{"formula": "tetragonal GaSn", "sg": "I-4m2", "xc": "PBE", "remark": "without LO-TO splitting", "top optical phonon [cm⁻¹]": 136}
{"formula": "boron nitride", "case": "2D form, -1.2% uniaxial strain along the shortest lattice vector", "xc": "r2SCAN", "remark": "without LO-TO splitting", "top optical phonon [cm⁻¹]": 1406}
{"formula": "Ba2ZrTiO6", "sg": "P4mm", "case": "-3% biaxial strain in the (110) plane, other dimensions held", "xc": "PET-OMAD-S (machine-learned potential)", "remark": "without LO-TO splitting", "top optical phonon [cm⁻¹]": 811}
{"formula": "tetragonal K2SbNbO6", "sg": "P4/mmm", "xc": "PBEsol", "remark": "without LO-TO splitting", "top optical phonon [cm⁻¹]": 791}
{"formula": "fluorite CdF2", "sg": "Fm-3m", "xc": "PBE+D3", "remark": "without LO-TO splitting", "top optical phonon [cm⁻¹]": 295, "expt.": "highest zone-centre phonon 315 cm⁻¹ (300 K, Raman scattering)"}
{"formula": "SnSi3", "sg": "R3m", "xc": "PET-OMAD-S (machine-learned potential)", "remark": "without LO-TO splitting", "top optical phonon [cm⁻¹]": 452}
{"formula": "trigonal Cd2ZnSeTe2", "sg": "P3m1", "case": "+0.75% equibiaxial strain in (0001)", "xc": "PBEsol", "remark": "without LO-TO splitting", "top optical phonon [cm⁻¹]": 189}
{"formula": "HfZr3S8", "sg": "Cmmm", "xc": "MACE-MPA-0 (machine-learned potential)", "remark": "doubtful: it relaxed to a cell whose proportions differ from the given one's by over 8%; without LO-TO splitting", "top optical phonon [cm⁻¹]": 292}
{"formula": "tetragonal Ti2CoCu", "sg": "P4/mmm", "xc": "SevenNet-0 (machine-learned potential)", "remark": "without LO-TO splitting", "top optical phonon [cm⁻¹]": 224}
{"formula": "rhombohedral Ga2Al3As4Sb", "sg": "R3m", "xc": "PET-OMat-S (machine-learned potential)", "remark": "without LO-TO splitting", "top optical phonon [cm⁻¹]": 359}
{"formula": "Th2Pd", "sg": "I4/mcm", "xc": "r2SCAN", "remark": "without LO-TO splitting", "top optical phonon [cm⁻¹]": 134}
{"formula": "trigonal CdZnSSe", "sg": "P3m1", "case": "+3.6% [0001] uniaxial strain", "xc": "PET-OMAD-S (machine-learned potential)", "remark": "without LO-TO splitting", "top optical phonon [cm⁻¹]": 260}
{"formula": "trigonal HfZr2N3", "sg": "P-3m1", "xc": "SevenNet-l3i5 (machine-learned potential)", "remark": "without LO-TO splitting", "top optical phonon [cm⁻¹]": 487}
{"formula": "monoclinic Sr2SO5", "sg": "C2/m", "xc": "MACE-MPA-0 (machine-learned potential)", "remark": "without LO-TO splitting", "top optical phonon [cm⁻¹]": 1080}
{"formula": "NiAs-type aluminum phosphide", "sg": "P63/mmc", "case": "(0001) in-plane biaxial strain of +1%, no out-of-plane cell relaxation", "xc": "LDA", "remark": "without LO-TO splitting", "top optical phonon [cm⁻¹]": 435}
{"formula": "rhombohedral Pd3Ag3Sn2", "sg": "R-3m", "xc": "PET-OMat-S (machine-learned potential)", "remark": "without LO-TO splitting", "top optical phonon [cm⁻¹]": 170}
{"formula": "tetragonal HfVO4", "sg": "I-4m2", "xc": "PET-OMat-S (machine-learned potential)", "remark": "without LO-TO splitting", "top optical phonon [cm⁻¹]": 655}
{"formula": "wurtzite zinc telluride", "sg": "P63mc", "case": "at p = 4 GPa", "xc": "PBEsol", "remark": "without LO-TO splitting", "top optical phonon [cm⁻¹]": 208, "expt.": "ZnTe (F-43m) at ambient pressure: highest zone-centre phonon 176.8 cm⁻¹ (inelastic neutron scattering at room temperature)"}
{"formula": "orthorhombic Fe3C2", "sg": "Pnma", "xc": "MACE-MPA-0 (machine-learned potential)", "remark": "without LO-TO splitting", "top optical phonon [cm⁻¹]": 490}
{"formula": "Mg4N", "sg": "Pm-3m", "xc": "PBEsol", "remark": "without LO-TO splitting", "top optical phonon [cm⁻¹]": 403}
{"formula": "Zn4SeTe3", "sg": "Pm", "xc": "r2SCAN", "remark": "without LO-TO splitting", "top optical phonon [cm⁻¹]": 202}
{"formula": "SrAlGe", "sg": "P-6m2", "xc": "r2SCAN", "remark": "without LO-TO splitting", "top optical phonon [cm⁻¹]": 361}
{"formula": "tetragonal perovskite barium titanate", "xc": "PBEsol", "remark": "without LO-TO splitting", "top optical phonon [cm⁻¹]": 523, "expt.": "highest zone-centre phonon 515 cm⁻¹ (single crystal, Raman)"}
{"formula": "rhombohedral CaZrP2", "sg": "R-3m", "xc": "MACE-MPA-0 (machine-learned potential)", "remark": "without LO-TO splitting", "top optical phonon [cm⁻¹]": 313}
{"formula": "cubic TiPd5", "sg": "F-43m", "xc": "EAM (force field)", "remark": "without LO-TO splitting", "top optical phonon [cm⁻¹]": 320}
{"formula": "beta-MoGe2", "sg": "I4/mmm", "xc": "PBE", "remark": "without LO-TO splitting", "top optical phonon [cm⁻¹]": 256}
{"formula": "alpha-MnS", "sg": "Fm-3m", "case": "on the lattice of MnSe", "xc": "PBEsol", "remark": "without LO-TO splitting", "top optical phonon [cm⁻¹]": 168, "expt.": "unstrained MnS (rock salt, Fm-3m): highest zone-centre phonon 185 cm⁻¹ (infrared reflectance)"}
{"formula": "rhombohedral Li2IrOsO6", "sg": "R-3", "xc": "SevenNet-0 (machine-learned potential)", "remark": "without LO-TO splitting", "top optical phonon [cm⁻¹]": 669}
{"formula": "HfSTe", "case": "sheet, +2.25% biaxial strain in its plane", "xc": "PBEsol", "remark": "without LO-TO splitting", "top optical phonon [cm⁻¹]": 292}
{"formula": "tetragonal silica", "sg": "I41/amd", "case": "-1.6% [100] uniaxial strain", "xc": "BKS (force field)", "remark": "without LO-TO splitting", "top optical phonon [cm⁻¹]": 1045, "expt.": "unstrained SiO2 (rutile (stishovite), P42/mnm): highest zone-centre phonon 967 cm⁻¹ (Raman scattering)"}
{"formula": "trigonal Ce2ZrS6", "sg": "P-3m1", "xc": "PBEsol", "remark": "without LO-TO splitting", "top optical phonon [cm⁻¹]": 293}
{"formula": "Nb2CoCuSn2", "sg": "P3m1", "xc": "PET-OMat-S (machine-learned potential)", "remark": "without LO-TO splitting", "top optical phonon [cm⁻¹]": 225}